Task: estimate the MS2 result for Cs2SnBrClI4 in I4mm.
Answer: calculated smallest direct gap 0.882 eV

Q: What does HSE06@PBE give for a sheet of InS (-1.5% uniaxial strain in its plane, at right angles to a shortest lattice vector)?
A: The calculated smallest direct gap is 3.004 eV.

Task: estimate the r²SCAN+D3(BJ)-ATM result for MgO in P42/mnm (with the lattice vectors of ZnO).
Answer: calculated smallest direct gap 4.215 eV
Experiment gives unstrained MgO (rock salt, Fm-3m) a band gap of 7.7 eV.

Task: estimate the GLLB-SC result for alpha-NaS in P-62m.
Answer: calculated smallest direct gap 2.940 eV

Task: estimate the PBE0@PBE result for InGaPAs in Pmn21.
Answer: calculated smallest direct gap 1.561 eV

Q: What does PBE give for Cu2GaAlO4 in Pnnm ((001) in-plane biaxial strain of -1.5%)?
A: The calculated smallest direct gap is 1.656 eV.

Q: What does PBE0 give for SiGe in P-6m2 (+1.6% biaxial strain in the (0001) plane)?
A: The calculated smallest direct gap is 1.535 eV.

Q: What does r²SCANh give for Ba2TiSnO6 in Pmm2?
A: The calculated smallest direct gap is 3.668 eV.

Q: What does GW (G₀W₀@PBEsol) give for GaAl2AsSb2 in Pm (+1.5% shear deformation between [010] and [100])?
A: The calculated smallest direct gap is 1.000 eV.

Task: estimate the mBJ result for paraelectric LiNbO3.
Answer: calculated smallest direct gap 3.361 eV
Measurements on LiNbO3 (R3c) find a smallest direct gap of 3.8 eV (single crystal, optical absorption).

Task: estimate the HSE06@PBE result for ordered Ge0.25Si0.75 in R3m ((0001) in-plane biaxial strain of +3%).
Answer: calculated smallest direct gap 0.878 eV

Task: estimate the B3LYP result for CdHgSSe in P3m1 ((0001) in-plane biaxial strain of -2%).
Answer: calculated smallest direct gap 1.010 eV

Q: What does PBE+D3 give for CuPt-ordered InGaP2 in R3m (-1.2% biaxial strain in the (10-10) plane)?
A: The calculated smallest direct gap is 0.527 eV.
Experimentally, unstrained Ga0.5In0.5P (CuPt-ordered, R3m) has a band gap of 1.85 eV (298 K, ordered alloy, smallest gap observed).

Q: What does PBE0@PBE give for BaPbHf2O6 in Pmm2?
A: The calculated smallest direct gap is 5.722 eV.

Task: estimate the GW (G₀W₀@PBE) result for InP (+1.6% uniaxial deformation along [001]).
Answer: calculated smallest direct gap 1.099 eV
In the lab, unstrained InP (cubic (-43m), F-43m) shows a band gap of 1.35 eV.

Q: What does HSE03 give for Sn3GeSi2 in P3m1 (+1% biaxial strain in (10-10), no Poisson relaxation) (remark: doubtful: the gap is so narrow that the bands may be crossed or inverted)?
A: The calculated smallest direct gap is 0.105 eV.

Task: estimate the HSE06 result for beta-Si3N4.
Answer: calculated smallest direct gap 6.003 eV
Measurements on Si3N4 (cubic spinel, Fd-3m) find a band gap of 4.8 eV (powder, soft X-ray absorption and emission spectroscopy).

Task: estimate the PBE+D3(BJ) result for In2Ga6Se5S3 in P3m1 (pressure: 1.5 GPa).
Answer: calculated smallest direct gap 0.790 eV

Q: What does WC give for Sc2GeSiO7 in Cm (with the lattice vectors of Y2GeSiO7)?
A: The calculated smallest direct gap is 3.970 eV.

Q: What does r²SCAN+rVV10 give for HfSnS2Se2 in P3m1 (+3% biaxial strain in the (0001) plane)?
A: The calculated smallest direct gap is 1.690 eV.

Q: What does LAK give for ordered CdSe0.5Te0.5 in P3m1 ((0001) in-plane biaxial strain of -1.6%)?
A: The calculated smallest direct gap is 0.932 eV.

Task: estimate the HSE06@PBE result for ordered In0.5Ga0.5N in P3m1 (+1.5% biaxial strain in (0001), no Poisson relaxation).
Answer: calculated smallest direct gap 1.374 eV
As measured, In0.5Ga0.5N (alloy, wurtzite, P63mc) has a band gap of 1.75 eV (film, 295 K, optical absorption).

Task: estimate the AM05 result for ordered Mg0.25Zn0.75S in Pmm2 ((001) in-plane biaxial strain of +3%).
Answer: calculated smallest direct gap 2.006 eV
As measured, Mg0.25Zn0.75S (alloy, P63mc) has a band gap of 3.95 eV (film, 300 K, optical transmission).

Task: estimate the HSE06 result for Mg3PAs in Cmme.
Answer: calculated smallest direct gap 1.323 eV

Task: estimate the GW (G₀W₀@PBE) result for Li3Bi in P63/mmc.
Answer: calculated smallest direct gap 1.575 eV

Task: estimate the HSE06@PBE result for ordered TlCl0.5I0.5 in Amm2.
Answer: calculated smallest direct gap 2.257 eV

Task: estimate the HSE06@PBE result for ordered Ga0.25Al0.75N in P-43m (pressure: 4 GPa).
Answer: calculated smallest direct gap 4.708 eV
Experimentally, Ga0.25Al0.75N (alloy, wurtzite, P63mc) has a band gap of 5.25 eV (film, 300 K, deep-UV photoluminescence).

Q: What does HSE06 give for ordered Sc0.25In0.75N in P3m1 ((0001) in-plane biaxial strain of -0.8%)?
A: The calculated smallest direct gap is 1.601 eV.

Q: What does PBE give for w-BN in P63mc ((0001) in-plane biaxial strain of +0.75%)?
A: The calculated smallest direct gap is 8.129 eV.
Experimentally, BN (hexagonal (h-BN), P63/mmc) has a smallest direct gap of 6.45 eV (film, doped, 300 K, photocurrent excitation spectroscopy).

Task: estimate the PBEsol result for ordered ZnS0.5Se0.5 in P3m1 (pressure: 1 GPa).
Answer: calculated smallest direct gap 1.459 eV

Task: estimate the PBE result for α-Ga2O3 (pressure: 3 GPa).
Answer: calculated smallest direct gap 3.191 eV
In the lab, Ga2O3 (α (corundum), R-3c) at ambient pressure shows a smallest direct gap of 5.3 eV.

Q: What does HSE06 give for ordered W0.25Mo0.75Te2 in P-6m2?
A: The calculated smallest direct gap is 1.288 eV.